Simulation summary

Formula & Space group & Case & Functional & Remark & Result & experiment \\
\hline
CuAu-ordered GaAlN2 & P-4m2 & neutral Ga vacancy, 32-atom cell & DFT-PBEsol & - & calculated widest gap near the Fermi level 2.110 eV; calculated gap between filled and empty levels 0.445 eV & - \\
ZnInAlO4 & Imma & neutral Zn vacancy, 28-atom cell & DFT-PBEsol & - & calculated widest gap near the Fermi level 1.871 eV; calculated gap between filled and empty levels 0.000 eV & - \\
Mg₆O₇Zn & C2/m & V_{Mg}× (site 2 of 3), simulation box of 42 atoms & hybrid DFT (HSE06) & - & calculated widest gap near the Fermi level 4.924 eV; calculated gap between filled and empty levels 0.000 eV; net spin moment of the cell 2 μB; largest spin moment on one atom 0.374 μB & - \\
Bi₂GeS₇Sb₂ & P3m1 & Ge_{S}× (site 7 of 7), simulation box of 36 atoms & vdW-DF-C09 & - & calculated widest gap near the Fermi level 0.212 eV; calculated gap between filled and empty levels 0.000 eV & - \\
GaInSe₂ & R3m & Inᵢ×, -1.6% biaxial strain in the (0001) plane of the ordered structure, 28-atom supercell & rev-vdW-DF2 & doubtful & calculated widest gap near the Fermi level 0.257 eV & - \\
Ga5AlN6 & Cm & Zn substituting for Ga (site 3 of 5), 10% Zn & revPBE+D3 & - & calculated widest gap near the Fermi level 2.047 eV; calculated gap between filled and empty levels 0.000 eV & - \\
wurtzite SeZn & P6₃mc & S_{Se}, 1/18 substitution & HSE06@PBE & - & calculated widest gap near the Fermi level 2.439 eV; calculated gap between filled and empty levels 2.439 eV & undoped SeZn (wurtzite, P63mc): band gap = 2.8 eV (0 K, direct) \\
AlN₃Sc₂ & P3̄m1 & Sc_{Al}×, simulation box of 24 atoms & hybrid DFT (HSE06) & - & calculated widest gap near the Fermi level 1.169 eV; calculated gap between filled and empty levels 1.169 eV & - \\
molybdenite (MoS₂) & P6₃/mmc & ε_biaxial = +0.75%, strain plane (0001) & GFN1-xTB (tight binding) & - & calculated widest gap near the Fermi level 1.488 eV; calculated gap between filled and empty levels 1.488 eV & - \\
LaO₃Y & R32 & Ba_{Y}, 1/6 substitution & hybrid DFT (HSE06) & - & calculated widest gap near the Fermi level 5.179 eV; calculated gap between filled and empty levels 0.000 eV; net spin moment of the cell 1 μB; largest spin moment on one atom 0.165 μB & - \\
Cd₄SeTe₃ & P3m1 & - & hybrid DFT (HSE06) & - & calculated widest gap near the Fermi level 1.113 eV; calculated gap between filled and empty levels 1.113 eV & - \\
InN₇Sc₆ & C2/m & O_{N} (site 2 of 4), 1/14 substitution & DFT-PBEsol & - & calculated widest gap near the Fermi level 0.504 eV; calculated gap between filled and empty levels 0.000 eV & - \\
Br₂CuLi & Pmn2₁ & - & DFT (r2SCAN) & - & calculated widest gap near the Fermi level 1.918 eV; calculated gap between filled and empty levels 1.918 eV & - \\
SiO2 & Pna21 & - & DFT-PBE & - & calculated widest gap near the Fermi level 5.610 eV; calculated gap between filled and empty levels 5.610 eV & SiO2 (hexagonal, P3121): band gap = 8.9 eV (direct) \\
B₂CSe & R3m & - & hybrid DFT (HSE06) & - & calculated widest gap near the Fermi level 1.420 eV; calculated gap between filled and empty levels 1.420 eV & - \\
KAlF4 & P4/mbm & neutral K vacancy, 24-atom cell & DFT-PBEsol & - & calculated widest gap near the Fermi level 7.324 eV; calculated gap between filled and empty levels 0.000 eV & - \\
InTe & - & 2D form & hybrid DFT (HSE06) & - & calculated widest gap near the Fermi level 2.322 eV; calculated gap between filled and empty levels 2.322 eV & - \\
w-BN & - & C_{N}, 1/18 substitution & DFT-PBEsol & - & calculated widest gap near the Fermi level 4.473 eV; calculated gap between filled and empty levels 0.000 eV & undoped BN (phase not stated): band gap = 6.0 eV (indirect) \\
Bi₃Se₂Te & P3m1 & V_{Se}× (site 3 of 4), simulation box of 36 atoms & hybrid DFT (HSE06) & - & calculated widest gap near the Fermi level 0.248 eV; calculated gap between filled and empty levels 0.248 eV & - \\
2H-S₂Sn & P3̄m1 & Al_{Sn}, -1.6% biaxial strain in the (0001) plane, 1/18 doping & vdW-DF-C09 & - & calculated widest gap near the Fermi level 1.146 eV; calculated gap between filled and empty levels 0.000 eV & undoped S2Sn (CdI2 type, P-3m1): band gap = 2.22 eV (single crystal, 300 K, indirect, allowed transitions, optical absorption) \\
HfSiC2 & P3m1 & N substituting for C (next to 1 Hf and 3 Si), 1 in 18 & DFT-PBEsol & - & calculated widest gap near the Fermi level 0.862 eV; calculated gap between filled and empty levels 0.000 eV & - \\
Pb2SSe & R-3m & - & HSE06@PBE & - & calculated widest gap near the Fermi level 0.604 eV; calculated gap between filled and empty levels 0.604 eV & PbS0.5Se0.5 (alloy, Fm-3m): band gap = 0.33 eV (300 K) \\
MgN₂Sn & R3m & - & HSEsol & - & calculated widest gap near the Fermi level 0.661 eV; calculated gap between filled and empty levels 0.661 eV & MgN2Sn (alloy, Fm-3m): band gap = 2.3 eV \\
MgO₃Zn₂ & P3m1 & - & hybrid DFT (HSE06) & - & calculated widest gap near the Fermi level 2.927 eV; calculated gap between filled and empty levels 2.927 eV & MgO3Zn2 (alloy, P63mc): band gap = 3.99 eV (film, optical transmission) \\
bixbyite In2O3 & Ia-3 & - & r2SCAN0+D4 & - & calculated widest gap near the Fermi level 3.656 eV; calculated gap between filled and empty levels 3.656 eV & band gap = 2.93 eV (single crystal, photoelectron spectroscopy) \\
MgO₄Zn₃ & Amm2 & - & PBE+D3(BJ) & - & calculated widest gap near the Fermi level 1.099 eV; calculated gap between filled and empty levels 1.099 eV & Mg0.25Zn0.75O (alloy, wurtzite, P63mc): band gap = 3.8 eV (film, 300 K, optical absorption) \\
CdSSeZn & Pmm2 & Cdᵢ×, simulation box of 32 atoms & HSE06@PBE & - & calculated widest gap near the Fermi level 1.130 eV; calculated gap between filled and empty levels 1.130 eV & Cd0.5Zn0.5S0.5Se0.5 (wurtzite, P63mc): band gap = 2.45 eV (film, 300 K, optical transmission) \\
ClCs₂I & R3̄m & V_{Cs}×, simulation box of 28 atoms & PBEsol0 & - & calculated widest gap near the Fermi level 4.940 eV; calculated gap between filled and empty levels 0.962 eV; net spin moment of the cell 1 μB; largest spin moment on one atom 0.119 μB & - \\
BaSrTi2O6 & R3m & Bi substituting for Ti (site 2 of 2), 12.5% Bi & RPBE & - & calculated widest gap near the Fermi level 0.908 eV; calculated gap between filled and empty levels 0.000 eV & Ba0.5Sr0.5TiO3 (alloy, Pm-3m): optical gap = 3.96 eV (film) \\
rutile F₂Mg & P4₂/mnm & ε_biaxial = -2.4%, strain plane (001) & HSE06@PBE & - & calculated widest gap near the Fermi level 9.503 eV; calculated gap between filled and empty levels 9.503 eV & unstrained F2Mg (P42/mnm): band gap = 12.4 eV (reflectance) \\
HgS₂Zn & P3m1 & Ag_{Hg} (site 3 of 3), 1/9 substitution & PBE+D3(BJ) & - & calculated widest gap near the Fermi level 0.272 eV; calculated gap between filled and empty levels 0.000 eV & - \\
layered hexagonal AlN & P6₃/mmc & C_{N}, 1/24 substitution & vdW-DF2 & - & calculated widest gap near the Fermi level 3.435 eV; calculated gap between filled and empty levels 0.189 eV & undoped AlN (hexagonal): band gap = 6.2 eV (300 K, direct) \\